Within r2SCAN+U+rVV10, thallium iron chloride (Tl₃FeCl₅) (space group I422) is found to have a largest altermagnetic splitting between spin-up and spin-down bands of 0.08 eV, an average altermagnetic (AM) splitting of opposite-spin bands of 0.010 eV and an energy of the lowest non-altermagnetic order relative to the lowest altermagnetic order of 0.3 meV per magnetic atom. lithium orthoplumbate (space group Cmcm) was studied in GGA-PBE, where its magnetization M equals 0.00 μB/atom. Li₈N₂Te (space group I4₁md) was studied in r²SCAN, where its mass density equals 2.68 g/cm^3 and its E_coh equals 2.90 eV per atom. Experimentally, BaHgSe2 (Pmc21) has a band gap of 1.56 eV (optical diffuse reflectance spectroscopy). BaHgSe2 (space group Pmc21) was studied in HSEsol, where its calculated bandgap energy equals 1.54 eV. Within r²SCAN, sodium iron oxide (Na₃Fe₂O₆) (space group C2/m) is found to have a calculated min. direct gap of 0.53 eV. LuZrNS₂ (space group P2₁/c) (compare: mixture) was studied in PBEsol against the same mixture, where its PBEsol decomposition energy ΔE_decomp (compound minus competing-phase mixture) equals 71 meV per atom. Within r²SCAN, the Li-La-Bi compound Li₃LaBi₂ (space group P3̄m1) is found to have a formation enthalpy of -0.89 eV per atom. sodium lithium zinc oxide (NaLi₃Zn₂O₄) (space group C2) was studied in r²SCAN, where its cell volume per atom equals 10.7 Å3/atom. Within GGA-PBE, LiPuSb (space group P63/mmc) is found to have a magnetization M of 1.99 μB/atom. As measured, LuTaO4 (phase not stated) has a density of 9.75 g/cm³. lutetium orthotantalate (space group P2/c) was studied in r²SCAN, where its mass density equals 8.18 g/cm^3, its energy relative to the most stable decomposition products equals 62 meV per atom and its E_coh equals 7.40 eV per atom. vanadium(IV) bromide (space group Cmmm) was studied in r2SCAN+rVV10, where its magnetization M equals 0.20 μB/atom. sodium zinc antimonide (space group P4/nmm) was studied in r²SCAN, where its formation enthalpy equals -0.41 eV per atom. chalcopyrite lithium indium ditelluride was studied in r2SCAN+rVV10, where its cell volume per atom equals 32.7 Å3/atom. manganese aluminum silicide (MnAlSi) (space group P4/nmm) was studied in GGA-PBE, where its maximum magnetic moment on an individual atom equals 1.62 μB, its spontaneous magnetization equals 0.46 T, its magnitude of the spin polarization at the Fermi level equals 60 % and its energy change from FM to the most stable non-FM ordering equals 4 meV per magnetic atom. the Na-Al-Sn-Bi compound Na₃Al₂Sn₂Bi (space group Cmcm) was studied in r2SCAN+rVV10, where its mass density equals 4.44 g/cm^3, its energy relative to the most stable decomposition products equals 73 meV per atom, its E_coh equals 2.73 eV per atom and its electronic DOS g(E_F) equals 0.189 per eV per atom. Within r²SCAN, lutetium orthoniobate (space group P4/nbm) is found to have a mass density of 7.86 g/cm^3, an energy relative to the most stable decomposition products of 12 meV per atom and an E_coh of 7.10 eV per atom. Within GGA-PBE, MgScO(BO₃) (space group C2/m) is found to have a calculated min. direct gap of 3.24 eV. magnesium fluosilicate (space group Fm3̄m) was studied in DD-RSH-CAM, where its calculated DD-RSH-CAM minimum direct gap minus fundamental gap equals 0.00 eV. lead nickelate (space group R3c) was studied in r2SCAN+U, where its cell volume per atom equals 11.8 Å3/atom. holmium cobalt germanide (HoCo₂Ge₂) (space group I4/mmm) was studied in GGA-PBE, where its cell volume per atom equals 15.7 Å3/atom. Within HSE, Ba3P14 (space group P-1) is found to have a calculated min. direct gap of 2.15 eV. Within r²SCAN, Ca2Au2In (space group C2/c) is found to have a formation enthalpy of -0.76 eV per atom. LiGdSiS₄ (space group I222) was studied in r²SCAN, where its mass density equals 3.67 g/cm^3, its energy relative to the most stable decomposition products equals 65 meV per atom and its E_coh equals 4.63 eV per atom. Within GGA-PBEsol, bismuth mercury fluoride (Bi₂HgF₈) (space group C2/m) is found to have a mass density of 8.44 g/cm^3. Within GGA-PBE, titanium aluminum boride (Ti₂AlB₆) (space group P6/mmm) is found to have a shear modulus of 174.5 GPa and a Young's modulus (Y) of 416 GPa. Within r2SCAN+D4, PSI₂Cl (space group Pnma) is found to have a mass density of 3.23 g/cm^3 and an energy relative to the most stable decomposition products of 18 meV per atom. As measured, PuOCl (P4/nmm) has a volume of 18.22 Å³/atom (diffraction). Within r²SCAN, PuOCl (space group P4/nmm) is found to have a cell volume per atom of 18.4 Å3/atom. Within r2SCAN+U+rVV10, LiTl2FeCl6 (space group P-3m1) is found to have a calculated bandgap energy of 2.31 eV. gadolinium iridium boride (GdIr₂B₂) (space group Fddd) was studied in r²SCAN, where its maximum magnetic moment on an individual atom equals 7.10 μB, its spontaneous magnetization equals 1.16 T, its magnitude of the spin polarization at the Fermi level equals 23 % and its energy change from FM to the most stable non-FM ordering equals 6 meV per magnetic atom. sodium magnesium hydride (Na₂MgH₄) (space group Pbam) was studied in r²SCAN, where its mass density equals 1.47 g/cm^3, its energy relative to the most stable decomposition products equals 8 meV per atom and its E_coh equals 2.17 eV per atom. Mn2FeGe2 (space group Pmma) was studied in r²SCAN, where its mass density equals 7.14 g/cm^3, its E_coh equals 3.88 eV per atom and its electronic DOS g(E_F) equals 0.493 per eV per atom. Within r2SCAN+U, beryllium manganese aluminum oxide (BeMnAl₂O₆) (space group P2₁) is found to have a cell volume per atom of 8.5 Å3/atom.